Simulation summary

At the vdW-DF level, CoIrSi in P4/nmm shows a density of states within about 0.4 eV of the Fermi level of 1.121 states/eV per atom.
At the WC level, Pd9MnSc2 in P4/mmm shows a density of states within about 0.4 eV of the Fermi level of 0.745 states/eV per atom, a spin polarisation near the Fermi level of 3.37 % and a largest spin moment on one atom of 4.098 μB.
According to r²SCAN+SOC, La5Ag2Zn in I4/mcm has a density of states within about 0.4 eV of the Fermi level of 1.085 states/eV per atom.
According to AM05, InRu2Hf in P4/mmm has a density of states within about 0.4 eV of the Fermi level of 0.712 states/eV per atom.
At the DFT (PBEsol) level, Co8Mo in I4/mmm shows a density of states within about 0.4 eV of the Fermi level of 1.293 states/eV per atom, a spin polarisation near the Fermi level of -41.57 % and a largest spin moment on one atom of 1.287 μB.
According to r2SCAN meta-GGA, the neutral Vac_Pd defect (next to 8 Mg and 6 Pd) in Pd3ScMg2 in P4/mmm (48-atom cell) has a density of states within about 0.4 eV of the Fermi level of 0.413 states/eV per atom.
At the DFT (PBEsol) level, Bi2S2Te in Fmmm shows a density of states within about 0.4 eV of the Fermi level of 0.430 states/eV per atom.
At the HSE06 hybrid DFT level, Si substituting for C (site 4 of 4) in Ti5Mo2C7 in R-3m (4.76% Si) shows a density of states within about 0.4 eV of the Fermi level of 0.227 states/eV per atom.
At the HSE06 hybrid DFT level, Pt2Ru2Mo2WTa in Cmmm shows a density of states within about 0.4 eV of the Fermi level of 0.487 states/eV per atom and an energy of mixing from WMoRuPt and TaMoRuPt in the Pmmm structure of -3.484 meV/atom.
According to r²SCAN+rVV10, the In_Sn defect (site 3 of 3) in BiSn5Se6 in C2/m (1 in 20) (remark: doubtful: the cells may differ in a second way, such as a distortion that only some of them made, so their differences needn't come from the stated change) has a density of states within about 0.4 eV of the Fermi level of 0.280 states/eV per atom.
At the HSE12 level, In substituting for Hg in Cu2HgGeSe2Te2 in C2 (1 in 4) shows a density of states within about 0.4 eV of the Fermi level of 0.123 states/eV per atom.
At the r2SCAN meta-GGA level, Mn3TeO8 in P2 shows a density of states within about 0.4 eV of the Fermi level of 0.197 states/eV per atom, a spin polarisation near the Fermi level of 99.38 % and a largest spin moment on one atom of 3.424 μB.
At the r2SCAN meta-GGA level, the neutral Sn_i defect in Sn2FeMgO6 in R3 (40-atom cell) shows a density of states within about 0.4 eV of the Fermi level of 0.104 states/eV per atom, a spin polarisation near the Fermi level of -95.66 %, a net spin moment of the cell of 16 μB and a largest spin moment on one atom of 3.506 μB.
At the r²SCAN+SOC level, the In_Zn defect in ordered BaMg0.75Zn0.25 in P4/mmm (1 in 4) shows a density of states within about 0.4 eV of the Fermi level of 0.885 states/eV per atom.
At the r²SCAN+rVV10 level, TiZr2HfN4 in P3m1 shows a density of states within about 0.4 eV of the Fermi level of 0.278 states/eV per atom.
According to HSE06 hybrid DFT, the Ga_Al defect in Al2ZrSc9 in P4/mmm (1 in 4) has a density of states within about 0.4 eV of the Fermi level of 0.938 states/eV per atom.
At the DFT (PBEsol) level, a neutral Sr-on-In antisite in SrPd4In in F-43m (24-atom cell) shows a density of states within about 0.4 eV of the Fermi level of 0.452 states/eV per atom.
At the r2SCAN meta-GGA level, the Ti_V defect in Ru5VTa2 in Pbam (1 in 4) shows a density of states within about 0.4 eV of the Fermi level of 0.513 states/eV per atom.
According to DFT-LDA, a neutral N vacancy (site 1 of 2) in Zr4AlN3 in P63/mmc (48-atom cell) has a density of states within about 0.4 eV of the Fermi level of 0.306 states/eV per atom.
At the r2SCAN meta-GGA level, B2 AlIr in Pm-3m (remark: doubtful) shows a density of states within about 0.4 eV of the Fermi level of 0.281 states/eV per atom.
According to MS1, the Ti_V defect in CoIr2V in P4/mmm (1 in 8) has a density of states within about 0.4 eV of the Fermi level of 0.543 states/eV per atom.
According to DFT-LDA, Mn6YGe6 in P6/mmm has a density of states within about 0.4 eV of the Fermi level of 0.542 states/eV per atom, a spin polarisation near the Fermi level of 4.17 % and a largest spin moment on one atom of 2.289 μB. Experimentally, it has an ordered moment of 1.98 μB (for Mn, 2 K, neutron diffraction).
At the MS-PBEl level, As substituting for Pt in L12 TiPt3 in Pm-3m (1 in 24) shows a density of states within about 0.4 eV of the Fermi level of 0.737 states/eV per atom.
According to HSE06 hybrid DFT, a neutral Ti vacancy (site 3 of 3) in HfTi6SiC4 in P-6m2 (48-atom cell) has a density of states within about 0.4 eV of the Fermi level of 0.324 states/eV per atom.